First-principles data

When Zn2AgLa (space group Fm-3m) is calculated with MS2, the near-Fermi-level density of states (DOS, window half-width ≈ 0.2 eV) is 0.420 states/eV per atom and the ⟨vF⟩ is 4.815 10⁵ m/s.
We ran LDA (VWN) on NiCo4RhCu2 (space group P4/mmm) (fixed Ir2RhCo4Ni cell) and found that its calculated band-gap energy is 0.0 eV.
We ran DFT-PBEsol on TlAuSc2 (space group P4/mmm) and found that its calculated band-gap energy is 0.0 eV.
When AgGdS2 (space group R-3m) is calculated with DFT-PBEsol (remark: doubtful), the electron band mass is 6.29 m_0.
We ran SevenNet-0 (machine-learned potential) on GaZn2Y3 (space group P-3m1) and found that its lowest Γ-point phonon frequency excluding acoustic modes (imaginary reported as negative) is 74.86 cm⁻¹.
When CuCNS (space group P63mc) (-4.5% uniaxial strain along [11-20]) is calculated with DD-r2SCANH, the calculated smallest direct gap is 4.182 eV. Experiment gives CuCNS (rhombohedral beta-CuCNS, R3m) a smallest direct gap of 3.84 eV (film, UV-vis absorption).
We ran PET-OMat-S (machine-learned potential) on Mn2BaF6 (space group P-31m) and found that its GH is 18.78 GPa, its Young's modulus (Voigt–Reuss–Hill average) is 50.43 GPa, its elastic constant C11 is 82.28 GPa, its elastic constant C12 is 46.53 GPa, its elastic constant C13 is 41.67 GPa and its elastic constant C33 is 62.40 GPa.
When Zn2SSe (space group Pm) is calculated with DFT-r2SCAN, the formation energy per atom is -0.9 eV atom⁻¹.
When CoOs4Hf5 (space group P4/mmm) (under biaxial strain of +3% in the (001) plane) is calculated with PBEsol+SOC (remark: doubtful), the near-Fermi-level density of states (DOS, window half-width ≈ 0.2 eV) is 0.353 states/eV per atom.
When GeSiC2 (space group R3m) is calculated with r2SCAN+rVV10, the length of lattice vector a is 2.909 angstrom, the c is 39.47 angstrom, the crystal density is 4.297 g/cm³, the nearest-neighbor distance averaged over all atoms is 1.842 angstrom, the smallest first-neighbour distance of carbon is 1.510 angstrom and the distance from C to its farthest first-shell neighbor is 1.878 angstrom.
We ran DFT (LDA) on Ir2I5Br (space group Cm) and found that its calculated band-gap energy is 1.0 eV.
When UK2O4 (space group I4/mmm) is calculated with DD-RSH-CAM, the calculated smallest direct gap is 6.450 eV.